Calculated properties

When silver tetracyanoborate (P4̄3m) is calculated with the RPA on the bulk modulus (on r2SCAN's orbitals), the random phase approximation (RPA) bulk modulus B is 31.8 GPa.
We ran the RPA on the bulk modulus (on r2SCAN's orbitals) on Li2AcIn (Fm-3m) and found that its random phase approximation (RPA) bulk modulus B is 39.7 GPa.
When chalcopyrite copper thiogallate is calculated with the RPA on the bulk modulus (on r2SCAN's orbitals), the random phase approximation (RPA) bulk modulus B is 81 GPa. Experiment gives it a bulk modulus of 97 GPa (chalcopyrite).
When Cd₂WMoO₈ (I4̄) is calculated with the RPA on the bulk modulus (on r2SCAN's orbitals), the random phase approximation (RPA) bulk modulus B is 106 GPa.
When CsCl-type ScIr is calculated with the RPA on the bulk modulus (on r2SCAN's orbitals), the random phase approximation (RPA) bulk modulus B is 184 GPa.
We ran the RPA on the bulk modulus (on r2SCAN's orbitals) on Re₂C (P6₃/mmc) and found that its random phase approximation (RPA) bulk modulus B is 403 GPa. In the lab, it shows a bulk modulus of 375 GPa (single crystal, single-crystal XRD under compression).
When Cu₂ZnSiSeS₃ (Cm) is calculated with the RPA on the bulk modulus (on r2SCAN's orbitals), the random phase approximation (RPA) bulk modulus B is 81.1 GPa.
When Zr₄Zn₂O (C2/m) is calculated with the RPA on the bulk modulus (on r2SCAN's orbitals), the random phase approximation (RPA) bulk modulus B is 129 GPa.
When ScTi₄N₅ (C2/m) is calculated with the RPA on the bulk modulus (on r2SCAN's orbitals), the random phase approximation (RPA) bulk modulus B is 278 GPa.
We ran the RPA on the bulk modulus (on r2SCAN's orbitals) on YAl₃N₄ (Cm) and found that its random phase approximation (RPA) bulk modulus B is 163.9 GPa.
When Cu₃VTe₃Se (R3m) is calculated with the RPA on the bulk modulus (on r2SCAN's orbitals), the random phase approximation (RPA) bulk modulus B is 35.3 GPa.
When ordered YSe₀.₅S₀.₅ (R3m) is calculated with the RPA on the bulk modulus (on r2SCAN's orbitals), the random phase approximation (RPA) bulk modulus B is 96.5 GPa.
When MoZnAl₂ (I4̄m2) is calculated with the RPA on the bulk modulus (on r2SCAN's orbitals), the random phase approximation (RPA) bulk modulus B is 138 GPa.
When LiAlTiO₄ (Imma) is calculated with the RPA on the bulk modulus (on r2SCAN's orbitals), the random phase approximation (RPA) bulk modulus B is 149 GPa.
We ran the RPA on the bulk modulus (on r2SCAN's orbitals) on ScZr₅N₆ (C2/m) and found that its random phase approximation (RPA) bulk modulus B is 259 GPa.
We ran the RPA on the bulk modulus (on r2SCAN's orbitals) on ScCu₂Si₂ (I4/mmm) and found that its random phase approximation (RPA) bulk modulus B is 125.5 GPa.
When Ti₂InC MAX phase is calculated with the RPA on the bulk modulus (on r2SCAN's orbitals), the random phase approximation (RPA) bulk modulus B is 134 GPa. Experimentally, Ti2InC (P63/mmc) has a bulk modulus of 148 GPa (MAX phase).
We ran the RPA on the bulk modulus (on r2SCAN's orbitals) on ordered CuTe₀.₅S₀.₅ (P4̄m2) and found that its random phase approximation (RPA) bulk modulus B is 72.3 GPa.
When Al₅C₃N (P6₃mc) is calculated with the RPA on the bulk modulus (on r2SCAN's orbitals), the random phase approximation (RPA) bulk modulus B is 170 GPa.
We ran the RPA on the bulk modulus (on r2SCAN's orbitals) on Y₅Ti₃N₈ (R3̄m) and found that its random phase approximation (RPA) bulk modulus B is 205 GPa.
When HfSnF₆ (Fm3̄m) is calculated with the RPA on the bulk modulus (on r2SCAN's orbitals), the random phase approximation (RPA) bulk modulus B is 57.1 GPa.
We ran the RPA on the bulk modulus (on r2SCAN's orbitals) on Li4BaBi2 (R-3m) and found that its random phase approximation (RPA) bulk modulus B is 29.5 GPa.
We ran the RPA on the bulk modulus (on r2SCAN's orbitals) on ordered ZnSe₀.₂₅S₀.₇₅ (R3m) and found that its random phase approximation (RPA) bulk modulus B is 74.8 GPa.
We ran the RPA on the bulk modulus (on r2SCAN's orbitals) on Hf5ZrN5 (C2/m) and found that its random phase approximation (RPA) bulk modulus B is 250 GPa.
When CuAgAu2 (P4/mmm) is calculated with the RPA on the bulk modulus (on r2SCAN's orbitals), the random phase approximation (RPA) bulk modulus B is 147 GPa.
When corundum-type dititanium trioxide is calculated with the RPA on the bulk modulus (on r2SCAN's orbitals), the random phase approximation (RPA) bulk modulus B is 235 GPa. In experiments on it, the bulk modulus is 206.1 GPa (α-Al2O3 type, 300 K, isothermal, Hill average of single-crystal constants, ultrasonic pulse).
When ordered Hf₀.₇₅Zr₀.₂₅N (P6₃/mmc) is calculated with the RPA on the bulk modulus (on r2SCAN's orbitals), the random phase approximation (RPA) bulk modulus B is 277 GPa.
When CuGaSnS₄ (I4̄) is calculated with the RPA on the bulk modulus (on r2SCAN's orbitals), the random phase approximation (RPA) bulk modulus B is 46.3 GPa.
When Y₃Ni₄As₄ (Immm) is calculated with the RPA on the bulk modulus (on r2SCAN's orbitals), the random phase approximation (RPA) bulk modulus B is 124.9 GPa.
We ran the RPA on the bulk modulus (on r2SCAN's orbitals) on rock-salt silicon monotelluride and found that its random phase approximation (RPA) bulk modulus B is 54.2 GPa.
When TaNi9Sb2 (P4/mmm) is calculated with the RPA on the bulk modulus (on r2SCAN's orbitals), the random phase approximation (RPA) bulk modulus B is 186 GPa.
We ran the RPA on the bulk modulus (on r2SCAN's orbitals) on Sc₃CuO (Cmcm) and found that its random phase approximation (RPA) bulk modulus B is 107.8 GPa.